First-principles data

ordered InAs0.25P0.75 (space group P63mc) by G0W0@r2SCAN (with r2SCAN's spin-orbit coupling added) => theoretical smallest direct gap from G0W0 with spin-orbit coupling 1.18 eV, theoretical G0W0+SOC direct–fundamental gap difference 0.00 eV
GaZr2TaO8 (space group P-1) by DFT (r2SCAN) => formation enthalpy -3.15 eV/atom
TaNb6Al (space group R-3m), (13-41) surface by DFT (r2SCAN) => surface energy 2.46 J/m2
Y2CF2 (space group P-3m1) by GLLB-SC => theoretical minimum direct gap minus fundamental gap from GLLB-SC 0.14 eV
Sn4As (space group R-3m), (01-15) surface by DFT (r2SCAN) => surface energy 0.32 J/m2
Ag2HgSiSe3S (space group Cm), (001) facet by r2SCAN+rVV10 (remark: may be polar) => surface energy 0.83 J/m2
PbBiFeTiO6 (space group R3) by r2SCAN+U => incompressibility 118 GPa
ZnAlGeN3 (space group C222) by DFT (r2SCAN) => G 113 GPa, modulus of elasticity in tension 285 GPa
NaTiOF3 (space group Cmc21) by r2SCANh => optical permittivity ε_opt 2.74, lowest optical phonon frequency at Γ 39 cm^-1, ω_max(Γ) with LO–TO splitting 1033 cm^-1
Nb4As3Se (space group P-6m2) by r2SCAN+rVV10 => ρ_calc 8.00 g/cc, signed distance to the hull of all other phases (positive above) 33 meV atom⁻¹, cohesive energy 5.67 eV/atom, total DOS at the Fermi energy 0.39 per eV per atom
Na2Co2PtTe6 (space group P-31m), (0001) surface, no spin by DFT (r2SCAN) => surface energy 0.28 J/m2
In3Se2S2 (space group C2/m), (100) facet by DFT (r2SCAN) => valence band maximum below the vacuum level 5.44 eV
Ba2AuBi (space group Fm-3m) by AMSET without the carriers' screening of phonons (r2SCAN's bands fitted to HSE06's, with spin-orbit coupling) => μn at room temperature from AMSET 367 cm2/V·s, n-type PF_max at room temperature calculated with AMSET 52.5 μW/(cm K²), n-type Seebeck coefficient S (10¹⁹ cm⁻³, 300 K, AMSET) -274 μV K⁻¹, peak n-type ZT at room temperature with an assumed lattice thermal conductivity 0.88, AMSET electron mobility along the second-best axis at room temperature 367 cm2/V·s, inverse electron lifetime due to polar phonons in the impurity-free crystal at room temperature 30.5 per ps
GaAl3As4 (space group P3m1) by hybrid DFT (HSE06) => theoretical minimum direct band gap 2.08 eV, bandgap calculated with spin–orbit coupling (SOC) 1.81 eV; vs experiment: Ga0.25Al0.75As (alloy, F-43m): smallest direct gap = 2.42 eV (300 K, Schottky barrier photoresponse), band gap = 2.0 eV (300 K, indirect, Schottky barrier photoresponse)
cerium orthotantalate (space group P21/c) by DFT (r2SCAN) (remark: the magnetic order is undecided) => site magnetic moment (max.) 0.93 Bohr magnetons, net magnetization 0.15 T, energy of the lowest non-ferromagnetic order relative to the ferromagnetic state 0.0 meV per magnetic atom
PtWO4 (space group Cmmm) by r2SCAN+U => mean atomic volume 14.7 Å3/atom
molybdic oxide (space group R3c) by r2SCAN+rVV10 => formation enthalpy -2.08 eV/atom; vs experiment: MoO3 (molybdite, Pnma): formation enthalpy = -745.2 kJ/mol, or -1.931 eV/atom (298 K)
alpha-germanium monotelluride, temperature: 300 by hybrid DFT (HSE06) => lattice thermal conductivity along the most conductive direction at room temperature from the Boltzmann transport equation with HSE06 4.98 W/(m·K), mean phonon thermal conductivity κph at room temperature for isotopically pure material (Boltzmann transport, HSE06) 4.35 W/(m·K), four-phonon scattering fraction for heat-carrying phonons at room temperature (BTE, HSE06) 14.1 %, MFP below which phonons contribute 50% of κ_lat at room temperature (HSE06, BTE) 17.8 nm, phonon thermal conductivity along a at room temperature from the BTE with HSE06 force constants 4.98 W/(m·K), HSE06 phonon thermal conductivity in the b direction at room temperature from Boltzmann transport theory 4.98 W/(m·K); vs experiment: thermal conductivity = 3 W/(m K) (300 K, lattice part)
CuCo4O5 (space group P-1) by r2SCAN+U+rVV10 => G 74 GPa, modulus of elasticity in tension 197 GPa
ZnAl2As2Te (space group Pmn21) by DFT (r2SCAN) => mean atomic volume 24.6 Å3/atom
Zn3GeP2Se2 (space group P-4m2) by r2SCAN+rVV10, Reuss's bound at 300 K => BR (300 K, r2SCAN) 74.6 GPa
magnesium silicon arsenide (space group Pna21) by r2SCANh => theoretical band gap 2.23 eV; vs experiment: MgSiAs2 (I-42d): band gap = 1.83 eV
bismuth(III) telluride (space group P-3m1), temperature: 600, bands: hse06, doping: 19 by Boltzmann transport with scattering in proportion to the density of states (r2SCAN's bands fitted to HSE06's, with spin-orbit coupling) => Seebeck coefficient α at 600 K for 10¹⁹ cm⁻³ electron doping with relaxation time τ ∝ 1/DOS -131 μV K⁻¹, S (p = 10¹⁹ cm⁻³, T = 600 K, 1/τ ∝ DOS) -144 μV K⁻¹
ordered Li2Cd0.5Zn0.5S2 (space group P-42m) by r2SCANh => theoretical band gap 3.55 eV